Simulation summary

## Nb2WMoS8 (P-6m2, No. 187), uniaxial strain ∥ [11-20]: +1%
rev-vdW-DF2 results
remark: doubtful
density of states within about 0.4 eV of the Fermi level: 0.363 states/eV per atom

## VGeSi (P4mm, No. 99)
r2SCAN results
density of states within about 0.4 eV of the Fermi level: 0.420 states/eV per atom

## palladium diselenide (PdSe2) (Pbca, No. 61)
rev-vdW-DF2 results
remark: doubtful: the cell's symmetry or starting geometry may have kept it from a lower structure
density of states within about 0.4 eV of the Fermi level: 0.585 states/eV per atom

## Janus PtSSe (P3m1), P3m1 order with 50% unlike pairs
PBE+D3(BJ) results
density of states within about 0.4 eV of the Fermi level: 0.185 states/eV per atom
energy relative to the P-3m1 order with 25% unlike pairs: -11.11 meV/atom

## MoCrB4 (P6/mmm, No. 191), uniaxial strain ∥ [1-100]: +0.75%
PBE results
density of states within about 0.4 eV of the Fermi level: 0.452 states/eV per atom
largest spin moment on one atom: 1.941 μB
energy relative to the unstrained cell: 0.737 meV/atom
uniaxial stress, positive in tension: 3.911 GPa

## TiTaNbO6 (C2/m, No. 12)
PBE results
density of states within about 0.4 eV of the Fermi level: 0.307 states/eV per atom

## HfWTi2O8 (C222, No. 21), (001) in-plane biaxial strain of +3%, no out-of-plane cell relaxation
PBEsol results
density of states within about 0.4 eV of the Fermi level: 0.496 states/eV per atom
spin polarisation near the Fermi level: 58.21 %
largest spin moment on one atom: 0.556 μB
mean in-plane stress, positive in tension: 9.963 GPa

## Pb6C5 (C2/m, No. 12)
PBE results
density of states within about 0.4 eV of the Fermi level: 0.415 states/eV per atom

## NbFe6Ge6 (P6/mmm, No. 191)
PBE results
density of states within about 0.4 eV of the Fermi level: 0.939 states/eV per atom
spin polarisation near the Fermi level: -34.36 %
largest spin moment on one atom: 1.472 μB
experiment: ordered moment = 2.05 μB (for Fe, 2 K, powder neutron diffraction)

## Sn2SeTe3 (P-6m2)
rev-vdW-DF2 results
density of states within about 0.4 eV of the Fermi level: 0.542 states/eV per atom

## TiTaO4 (Pmn2_1, No. 31)
LDA results
density of states within about 0.4 eV of the Fermi level: 0.513 states/eV per atom
spin polarisation near the Fermi level: 12.90 %
largest spin moment on one atom: 0.147 μB

## NbTi3O8 (P2/m, No. 10), (010) in-plane biaxial strain of +2%, no out-of-plane cell relaxation
GFN1-xTB (tight binding) results
density of states within about 0.4 eV of the Fermi level: 0.280 states/eV per atom
energy relative to the unstrained cell: 5.192 meV/atom
mean in-plane stress, positive in tension: 4.541 GPa

## Pb4AlGa3Si4H4 (P3m1, No. 156)
optB88-vdW results
density of states within about 0.4 eV of the Fermi level: 0.178 states/eV per atom

## Nb2MoRu9 (P4/mmm)
WC results
density of states within about 0.4 eV of the Fermi level: 1.040 states/eV per atom

## HfZrNbN3 (P-3m1, No. 164), biaxial ε_∥ = -1.5%, (0001) plane
PBE results
density of states within about 0.4 eV of the Fermi level: 0.326 states/eV per atom

## TaMoC2 (C2/m, No. 12)
r2SCAN results
density of states within about 0.4 eV of the Fermi level: 0.407 states/eV per atom

## IrRh2Co9 (P-62m, No. 189)
PBEsol results
remark: doubtful: the average over energy may be far from the value at the Fermi level itself, and can even change the other way
density of states within about 0.4 eV of the Fermi level: 1.141 states/eV per atom

## Co3Ni2Si10 (C2/m, No. 12)
r2SCAN results
density of states within about 0.4 eV of the Fermi level: 0.205 states/eV per atom

## ZrNiSi2 (Pmm2)
PBEsol results
density of states within about 0.4 eV of the Fermi level: 0.412 states/eV per atom

## Ti4Ta3VC8 (C2/m, No. 12), uniaxial strain ∥ [001]: -2.4%
LDA results
remark: doubtful: the average over energy may be far from the value at the Fermi level itself, and can even change the other way
density of states within about 0.4 eV of the Fermi level: 0.338 states/eV per atom

## HfMnZn (Ama2, No. 40), constrained to the TaMnZn lattice
PBE results
density of states within about 0.4 eV of the Fermi level: 0.904 states/eV per atom

## SnGe7Pb4 (Cm, No. 8)
LDA results
density of states within about 0.4 eV of the Fermi level: 0.161 states/eV per atom

## Ni9Al3C (P4/mmm, No. 123), at 6 GPa
AM05 results
density of states within about 0.4 eV of the Fermi level: 0.625 states/eV per atom

## FePt2Ni9 (Cmmm, No. 65)
PBEsol results
density of states within about 0.4 eV of the Fermi level: 1.275 states/eV per atom
spin polarisation near the Fermi level: -59.09 %
largest spin moment on one atom: 2.938 μB